First-principles data

| crystal | space group | case | measured | method | remark | result |
|---|---|---|---|---|---|---|
| tantalum vanadium boride (Ta4VB6) | Cmmm, #65 | - | - | PET-MAD-S 1.6 (machine-learned potential) | without LO-TO splitting | highest optical phonon frequency at Γ 910 cm-1 |
| Ru4AgGa5 intermetallic | P4/mmm, #123 | - | - | PET-MAD-S 1.6 (machine-learned potential) | - | min. optical phonon freq. at Γ (imag. as negative) 49.97 cm-1 |
| CsZn4Bi2As | P4/mmm | - | - | r2SCAN | - | volume 27 A^3/atom |
| Ni7Cu2 | P-31m | at 4 GPa | - | PET-OMat-S (machine-learned potential) | - | volume 11 A^3/atom |
| Ti2Rh2Co2ZnAl | P-4m2 | P-4m2 order with 100% unlike pairs | - | MS-B86bl | - | mean density of states in a window of roughly ±0.4 eV centred on E_F 0.610 states/eV per atom |
| In2B3N3P2 | I-4m2, #119 | - | - | r2SCAN | doubtful | refractive index at a wavelength of 589 nm 1.931; k at 589 nm 3.235 |
| lithium calcium silver chloride (LiCa2AgCl6) | R3, #146 | under 1 GPa | - | r2SCAN | - | volume 24 A^3/atom |
| C20H8N2S4 | P2_1/c, #14 | under 1 GPa | - | HSE06+D3 | - | theoretical E_gap 2.6 eV |
| SrGeF6 | Fm-3m | - | - | PBEsol+D3(BJ)-ATM | - | static relative permittivity 5 |
| Ta6TiV3Ag2 intermetallic | I4mm, #107 | - | - | MACE-MPA-0 (machine-learned potential) | doubtful: it relaxed to a cell whose proportions differ from the given one's by over 8%; without LO-TO splitting | highest optical phonon frequency at Γ 216 cm-1 |
| VPt3 | P63/mmc | - | VPt3 (I4/mmm): formation enthalpy -110 kJ/mol (direct synthesis calorimetry at 1473 K) | HSE06 | - | ΔE_f -0.6 eV per atom |
| La4SeS3O4 | Cm, #8 | under 4 GPa | - | PBEsol | doubtful | harmonic average of the effective mass of holes over crystal directions 0.823 m₀ |
| SrOsF6 | R-3m | on the lattice of BaOsF6 | - | PBEsol | - | elastic constant C11 -3.38 GPa; elastic constant C12 57.13 GPa; elastic constant C13 28.98 GPa; elastic constant C33 76.70 GPa; elastic constant C44 -96.83 GPa; maximum site-projected spin moment 1.154 μ_B |
| Pd5Li intermetallic | Cmmm, #65 | - | - | PET-OMat-S (machine-learned potential) | without LO-TO splitting | highest optical phonon frequency at Γ 352 cm-1 |
| rhombohedral BFO | R3c, #161 | applied [1-100]–[11-20] shear of +5.4% | BiFeO3 (perovskite): saturation moment per atom 0.01 μB (in a saturating field, 5 K, weak ferromagnetism of canted antiferromagnet, epitaxial film, SQUID magnetometry) | r2SCAN | - | net spin moment 0.0 μ_B/atom |
| hafnium sulfide (Hf4S) | Pm-3m, #221 | - | - | MACE-MPA-0 (machine-learned potential) | - | min. optical phonon freq. at Γ (imag. as negative) 29.96 cm-1 |
| NiAg2Cu2Ir2 intermetallic | P1, #1 | Cm-ordered, unlike-pair fraction 46% | - | HSE06 | doubtful: it includes the strain energy of another functional's geometry | energy measured from that of the Cm ordering with an unlike-pair fraction of 82% -122.3 meV atom⁻¹ |
| Ir6Ge2Si | P-62m | - | - | PBEsol | - | ΔE_f -0.1 eV per atom |
| CrVO4-type gallium orthophosphate | Cmcm, #63 | at the lattice parameters of AlPO4 | - | r2SCAN | - | Voigt–Reuss–Hill shear modulus 101.2 GPa; polycrystalline Young's modulus (Hill) 254.0 GPa; Poisson's ratio (Voigt–Reuss–Hill average) 0.255; longitudinal wave velocity of the polycrystalline aggregate 8.055 km s⁻¹; polycrystalline transverse sound velocity 4.620 km s⁻¹ |
| tantalum vanadium chromium nitride (Ta3VCrN5) | R3m, #160 | - | - | HISS | - | mean density of states in a window of roughly ±0.2 eV centred on E_F 0.175 states/eV per atom; spin polarization ratio near the Fermi energy -41.46 %; maximum site-projected spin moment 2.544 μ_B |
| zirconium aluminum telluride (Zr3AlTe) | Cmcm, #63 | - | - | HSE06 | - | volume 24 A^3/atom |
| Ca5O4Se | C2/m, #12 | - | - | PBEsol | - | volume 16 A^3/atom |
| C3Si7 | Cm, #8 | +2.4% biaxial strain in (001), no Poisson relaxation | - | r2SCAN | doubtful | energy difference ΔE with respect to the unstrained lattice 16.54 meV atom⁻¹ |
| C4H20B4I2N2O6 | P-1, #2 | under 3 GPa | - | LDA | doubtful | average electron effective mass 8.79 m₀ |
| NaLiRaSnSe4 | I-4, #82 | -1.6% (001) biaxial strain | - | HSE06 | - | lowest photon energy hν with α ≥ 10 μm⁻¹ 3.592 eV; reflectivity at 589 nm 16.38 %; refractive index at a wavelength of 589 nm 2.360; k at 589 nm 0.000; refractive index at a wavelength of 193 nm 2.351; k at 193 nm 1.606 |
| Al2STe2 | Imm2, #44 | - | - | r2SCAN+D3(BJ) | - | average electron effective mass 0.35 m₀ |
| Ba2MnP2O8 | C2/m | -1.6% biaxial strain in the (001) plane | - | GAM | - | net spin moment 0.4 μ_B/atom |
| W2Co3Cu intermetallic | R-3m, #166 | - | - | mBEEF | - | net spin moment 0.9 μ_B/atom |
| AgAu4PdSn2 intermetallic | Pmm2, #25 | - | - | PBEsol | - | theoretical density 14.29 g/cm^3; mean NN distance 2.837 Å; unit cell dimension a 4.512 Å; cell parameter along the b axis 6.348 Å; c 5.028 Å; average nearest-neighbor distance at the 12-coordinate Pd site 2.934 Å |
| Ga4Te2SeS | R3m, #160 | - | - | rVV10 | without LO-TO splitting | highest optical phonon frequency at Γ 276 cm-1 |
| zirconium tin telluride (ZrSnTe10) | Amm2, #38 | under 2 GPa | - | r2SCAN+rVV10 | - | maximum distance from Te to its first-shell neighbors 4.045 Å; relative volume change -8.648 % |
| Fe5Pt4Pd | Pmmm | at 12 GPa | - | r2SCAN-L | - | mean density of states in a window of roughly ±0.2 eV centred on E_F 0.557 states/eV per atom; spin polarization ratio near the Fermi energy -41.38 %; maximum site-projected spin moment 2.889 μ_B |